MgCu2S2Se (P3m1), at 2 GPa; DFT (LDA); density of states at the Fermi level: 0.669 states/eV per atom
aluminum indium gallium oxide AlIn2GaO6 (R3); DFT (PBEsol); density: 6.439 g/cm³; mean distance to the nearest neighbour: 1.977 Å; lattice constant a: 5.236 Å; lattice constant c: 13.76 Å; mean distance from the Al site to its 6 nearest neighbours: 1.949 Å
GaAlN2 (R3m); HSE06@PBE; calculated band gap: 3.80 eV
Ni3Al4 intermetallic (C2/m), +2.25% shear strain between [001] and [010]; vdW-DF-cx; calculated band gap: 0.00 eV
ordered Hf0.75Zr0.25O2 (P-42m); DFT (PBE); volume: 11.3 Å³/atom
Li4Au2AlPb intermetallic (R3m); DFT (PBE); energy of formation: -0.47 eV/atom
lead hafnium zirconium oxide Pb2HfZrO6 (I4mm), at 5 GPa; DFT (PBEsol); hole mass (harmonic mean over directions): 0.528 m_e
MoSi3O8 (P-4m2), at 12 GPa; CHGNet 0.3.0 (machine-learned potential); volume: 9.5 Å³/atom
CaC2-I (I4/mmm); PET-OMAD-S (machine-learned potential); volume: 15.4 Å³/atom; vs experiment: CaC2 (P-1): volume = 16.32 Å³/atom (diffraction)
ordered Si0.5Ge0.5 (Pmma), +0.5% biaxial strain in the (001) plane; PET-OMat-S (machine-learned potential); energy relative to the unstrained cell: 0.468 meV/atom; mean in-plane stress, positive in tension: 0.683 GPa
Ni2AuSn intermetallic (F-43m); MACE-MPA-0 (machine-learned potential); energy of formation: 0.04 eV/atom
ordered ZnS0.5Te0.5 (P-4m2), -1% biaxial strain in the (001) plane; DFT (PBEsol); energy relative to the unstrained cell: 1.440 meV/atom; mean in-plane stress, positive in tension: -0.815 GPa
IrNi7Ge2Si6 (Pm); DFT (r2SCAN); energy of formation: -0.45 eV/atom
Bh CoPt (P-6m2); DFT (PBEsol); energy of formation: -0.02 eV/atom; vs experiment: CoPt (P4/mmm): formation enthalpy = -26.8 kJ/mol, or -0.139 eV/atom (ordered)
rhombohedral GeSe; DFT (PBE); bulk modulus: 36 GPa; vs experiment: GeSe (Pnma): bulk modulus = 37.9 GPa
AlB3N2P2 (P3m1), at 0.5 GPa; PBE+D3(BJ); density of states within about 0.2 eV of the Fermi level: 0.157 states/eV per atom
ScBiFe2O6 (R3), no spin; WC; density of states within about 0.2 eV of the Fermi level: 0.826 states/eV per atom
Sr2NbTiO6 (I4/m); revPBE; density of states within about 0.2 eV of the Fermi level: 0.224 states/eV per atom
ordered HfS0.25Se1.75 (P3m1); rev-vdW-DF2; mean electron mass: 0.43 m_e
ordered In0.25Al0.75P (Pm), at 0.5 GPa; PW91; calculated smallest direct gap: 1.762 eV
ordered SnS0.75Se1.25 (Cm); r²SCAN+D3(BJ)-ATM (remark: doubtful: it includes the strain energy of another functional's geometry); energy of formation: -0.48 eV/atom
ordered Ge1.5Si1.5N4 (Pm), -0.75% biaxial strain in the (100) plane; DFT (PBE); lattice constant a: 7.887 Å; lattice constant b: 2.992 Å; lattice constant c: 7.839 Å; density: 4.269 g/cm³; mean distance to the nearest neighbour: 1.767 Å; shortest distance from Ge to its first shell of neighbours: 1.816 Å
Zr4MgAlC2 (P-6m2); DFT (PBE); density: 5.000 g/cm³; mean distance to the nearest neighbour: 2.517 Å; lattice constant a: 3.324 Å; lattice constant c: 15.28 Å; mean distance from the Mg site to its 12 nearest neighbours: 3.334 Å
titanium niobium vanadium oxide Ti2NbVO8 (Immm), -2.4% biaxial strain in the (010) plane, other dimensions held; PBE+rVV10L; calculated band gap: 0.00 eV
BaPbO3 (Imma), +0.5% uniaxial strain along [100]; DFT (r2SCAN) (remark: doubtful); hole mass (harmonic mean over directions): 0.633 m_e
PbTl2GeTe2, freestanding sheet, -2.4% uniaxial strain along a shortest lattice vector; DFT (PBEsol); mean distance to the nearest neighbour: 2.777 Å; height between the outermost atoms: 9.258 Å; shortest distance from Tl to its first shell of neighbours: 2.651 Å; longest distance from Tl to its first shell of neighbours: 2.904 Å; transverse strain in the plane: 0.700 %
niobium selenide NbSe2 (P63/mmc), at 3 GPa; GFN1-xTB (tight binding); volume: 16.8 Å³/atom; vs experiment: NbSe2 (P63/mmc) at ambient pressure: volume = 21.44 Å³/atom (diffraction)
VNbCN (P3m1), -1.5% biaxial strain in the (0001) plane; PET-OMat-S (machine-learned potential); energy relative to the unstrained cell: 7.931 meV/atom; mean in-plane stress, positive in tension: -8.773 GPa
In2Ga5P7 (R3m), +4.5% uniaxial strain along [1-100]; GFN1-xTB (tight binding); volume: 23.8 Å³/atom
ordered Si0.5Ge2.5N4 (Pm); DFT (PBE); energy of formation: -0.17 eV/atom
NiAs-type NbS, +2% biaxial strain in the (0001) plane; DFT (r2SCAN) (remark: without LO-TO splitting); top optical phonon: 368 cm-1
CdI2-type MgBr2, +0.5% biaxial strain in the (0001) plane; PBE+D3(BJ); calculated smallest direct gap: 4.308 eV; vs experiment: unstrained MgBr2 (P-3m1): band gap = 8.2 eV